First-principles data

With HISS, we obtain for LaIr2GeSi (#107) a theoretical E_gap of 0.0 eV.

With PET-OMat-S (machine-learned potential), we obtain for Pt_Ir in MgIrZn2 (#139) (1 out of 9) a substitution energy E_sub of -0.9 eV.

Calculations on Tl2MnSiSe4 (I-42m) with r2SCAN+rVV10 (remark: not the ground state; doubtful: it includes the strain energy of another functional's geometry) yield a formation energy from the elements of -0.6 eV per atom.

Calculations on La2FeSnO6 (#148) with BEEF-vdW (remark: not the ground state) yield a highest spin moment of any atom of 3.553 Bohr magnetons.

Calculations on Zr_Ti in Ti3AlC (#221) (1 out of 24) with r2SCAN yield a substitution energy E_sub of 0.4 eV.

With HSE06, we obtain for KScSe2 (#164) a lattice parameter a of 3.971 Å, a unit-cell edge length c of 7.743 Å, a density of 3.799 g cm⁻³, an average nearest-neighbour interatomic distance of 2.879 Å and a smallest interatomic separation of 2.738 Å.

Calculations on MoCo2Al (#225) with r2SCAN yield a density of states within about 0.4 eV of the Fermi energy of 0.482 states/eV per atom, a spin polarization P close to the Fermi level of 89.65 % and a highest spin moment of any atom of 1.319 Bohr magnetons.

Calculations on the (010) surface of In4GaPSb4 (Cm) (6.7 Å film) with PET-OMat-S+D3(BJ) (machine-learned potential) yield a specific surface energy of 0.6 J m-2.

With vdW-DF, we obtain for P_S (site 4 of 5) in ordered GaTe0.375S0.625 (#1) (1 out of 10) a theoretical largest gap near E_F of 0.453 eV and a theoretical HOMO-LUMO energy gap ΔE_HL of 0.000 eV.

With HSE06, we obtain for a neutral La vacancy in LaRhPd2Al4 (R-3m) (32-atom cell, from the pure elements) (remark: doubtful: it includes the strain energy of another functional's geometry) a defect formation energy of 3.7 eV.

Measurements on undoped In2S3 (I41/amd) find a band gap of 2.12 eV (powder, optical characterisation). With GW (G0W0 from r2SCAN), we obtain for P substituting for S (site 2 of 3) in In2S3 (Pbam) (1 in 24) a theoretical largest gap near E_F of 1.240 eV and a theoretical HOMO-LUMO energy gap ΔE_HL of 1.240 eV.

Calculations on the (001) surface of RhPt8Pd2 (C2/m) (5.9 Å film) with PBEsol yield a specific surface energy of 2.2 J m-2.

With PBEsol, we obtain for Mn_Si⁰ in CeMnSi (#129) (simulation box of 24 atoms) a density of states within about 0.4 eV of the Fermi energy of 2.148 states/eV per atom.

Calculations on P_O (site 8 of 8) in HfNbTi2O8 (#25) (1 out of 16) with r2SCAN yield a density of states within about 0.4 eV of the Fermi energy of 0.255 states/eV per atom.

With r2SCAN+rVV10, we obtain for Zn_Pd in ZrPdSi (#62) (1 out of 8) a substitution energy E_sub of 1.5 eV.

With r2SCAN+rVV10, we obtain for Zr6VSb2 (P31m) a density of states within about 0.4 eV of the Fermi energy of 0.803 states/eV per atom.

Calculations on Rh_Ta in TaB2 (#164) (1 out of 18) with r2SCAN+SOC yield a density of states within about 0.4 eV of the Fermi energy of 0.259 states/eV per atom.

Calculations on O_i⁰ in K2H2FeOF5 (#15) (simulation box of 44 atoms) with r2SCAN yield a theoretical largest gap near E_F of 2.145 eV and a theoretical HOMO-LUMO energy gap ΔE_HL of 2.145 eV.

Calculations on BaSrScBiO6 (#146) with r2SCAN yield an electron band mass of 0.59 m_0.

With HSE06, we obtain for MgNi6As2P2 (#38) a theoretical E_gap of 0.0 eV.

Calculations on Na substituting for K in a sheet of KOsOBr4 (1 in 4) with PBEsol (remark: doubtful) yield an electron work function of 6.3 eV.

With r2SCAN, we obtain for Ca3Sn (P63/m) a lattice parameter a of 7.250 Å and a unit-cell edge length c of 5.561 Å.

Calculations on Vac_Ga⁰ in YAu2GaAl (#129) (simulation box of 30 atoms) with r2SCAN-L yield a density of states within about 0.4 eV of the Fermi energy of 0.458 states/eV per atom.

With r2SCAN+rVV10, we obtain for Ge substituting for Si in YbOs2Si2 (I4/mmm) (1 in 10) (remark: doubtful: it includes the strain energy of another functional's geometry) a substitution energy E_sub of 0.7 eV.

Calculations on a (110) slab of AgAt (#216) (t_film = 14.1 Å) with r2SCAN+D3(BJ) yield a specific surface energy of 0.1 J m-2.

With r2SCAN, we obtain for Li_Te in alpha-TeO2 (#92) (12.5% Li-doped) a ⟨d⟩ from the doped site to its 4 NNs of 2.236 Å and a relative change in volume per atom of -7.027 %.

With PBE0, we obtain for ZnReF6 (#148) (remark: doubtful) a theoretical largest gap near E_F of 4.850 eV.

Calculations on a (100) slab of In2TiO3 (#62) (t_film = 6.0 Å) with r2SCAN yield an electron affinity of 2.8 eV.

Calculations on a (11-20)-oriented film of Pt2PdTe6 (thickness ≈ 10 Å, indexed as {10-10} in the underlying hexagonal cell) with v2-sregTM yield an electron work function of 4.9 eV.

With HSE06, we obtain for Hf substituting for Al in AlB2 (P6/mmm) (1 in 18) (remark: doubtful) a substitution energy E_sub of -1.8 eV.

Calculations on a (100) slab of Mg2Y2Cu (#72) (t_film = 12.7 Å) with r2SCAN+D3(BJ)+SOC (remark: doubtful: it includes the strain energy of another functional's geometry) yield a specific surface energy of 1.4 J m-2.

Calculations on Vac_Zr⁰ (4-fold site) in Zr3SiO8 (#121) (simulation box of 24 atoms) with r2SCAN yield an average outward displacement of the defect's nearest neighbors of -0.032 Å and a largest displacement of a host atom of 0.317 Å.